Calculated properties

- In2Ag2CsAs3 (P-4m2, No. 115), +1.5% (001) biaxial strain, out-of-plane dimension fixed: GGA-PBEsol (remark: without LO-TO splitting) ω_max(Γ) 187 1/cm
- In3P2As (Imm2, No. 44): GGA-PBEsol (remark: without LO-TO splitting) ω_max(Γ) 322 1/cm
- NbSc3N4 (Pm-3m, No. 221): r²SCAN (remark: without LO-TO splitting) ω_max(Γ) 544 1/cm
- CuAu-ordered Ga0.5Al0.5As (P-4m2, No. 115): PBE+D3(BJ) (remark: without LO-TO splitting) ω_max(Γ) 371 1/cm
- wurtzite CdTe (P63mc): MACE-MPA-0 (machine-learned potential) (remark: without LO-TO splitting) ω_max(Γ) 131 1/cm; vs lab value: CdTe (F-43m): highest zone-centre phonon = 141 cm⁻¹ (Raman scattering)
- MoTiBa2O6 (P4/mmm, No. 123): PET-OMAD-S (machine-learned potential) (remark: without LO-TO splitting) ω_max(Γ) 543 1/cm
- ordered Sn0.5Ge0.25Si0.25 (P-4m2, No. 115), at p = 3 GPa: GGA-PBEsol (remark: without LO-TO splitting) ω_max(Γ) 353 1/cm
- Li3LaBi2 (P-3m1): RPBE (remark: without LO-TO splitting) ω_max(Γ) 333 1/cm
- Zr2Ta3C3Si2 (R3m, No. 160): PET-OMAD-S (machine-learned potential) (remark: without LO-TO splitting) ω_max(Γ) 640 1/cm
- ScTaN2F2 (P-4m2), on the lattice of YTaN2F2: SevenNet-0 (machine-learned potential) (remark: without LO-TO splitting) ω_max(Γ) 585 1/cm
- FeAu3 (C2/m, No. 12): MACE-MPA-0 (machine-learned potential) (remark: without LO-TO splitting) ω_max(Γ) 172 1/cm
- hcp iron: GGA-PBEsol (remark: without LO-TO splitting) ω_max(Γ) 341 1/cm
- SnGe2S3 (I4/mmm, No. 139): GGA-PBEsol (remark: without LO-TO splitting) ω_max(Γ) 224 1/cm
- CdMgNF (P3m1, No. 156), -1.5% (0001) biaxial strain: GGA-PBEsol (remark: without LO-TO splitting) ω_max(Γ) 570 1/cm
- WS2, sheet: revPBE (remark: without LO-TO splitting) ω_max(Γ) 423 1/cm
- beta-silver iodide (P63mc, No. 186): GGA-PBEsol (remark: without LO-TO splitting) ω_max(Γ) 124 1/cm; vs lab value: AgI (P63mc): highest zone-centre phonon = 112 cm⁻¹ (nanostructure, Raman scattering)
- gallium(II) sulfide, freestanding sheet: r²SCAN (remark: without LO-TO splitting) ω_max(Γ) 374 1/cm
- GaZn2CuS4 (I-42m, No. 121), under uniaxial strain of +0.75% in the [001] direction: GGA-PBEsol (remark: without LO-TO splitting) ω_max(Γ) 350 1/cm
- ordered Mg0.5Zn0.5Se (Cm, No. 8): GGA-PBEsol (remark: without LO-TO splitting) ω_max(Γ) 306 1/cm
- ReSSe, freestanding sheet, in the WSSe lattice: PET-OMat-S (machine-learned potential) (remark: without LO-TO splitting) ω_max(Γ) 369 1/cm
- B2 FeRh (Pm-3m), -4.5% biaxial strain in the (001) plane: PET-OMat-S (machine-learned potential) (remark: without LO-TO splitting) ω_max(Γ) 220 1/cm
- VHfN2 (P3m1, No. 156): MACE-MPA-0 (machine-learned potential) (remark: without LO-TO splitting) ω_max(Γ) 511 1/cm
- Al5N4As (I-4, No. 82): r²SCAN (remark: without LO-TO splitting) ω_max(Γ) 674 1/cm
- Hf2ZrPb3O9 (Pmm2, No. 25), in the Pb3ZrTi2O9 lattice: r²SCAN (remark: without LO-TO splitting) ω_max(Γ) 826 1/cm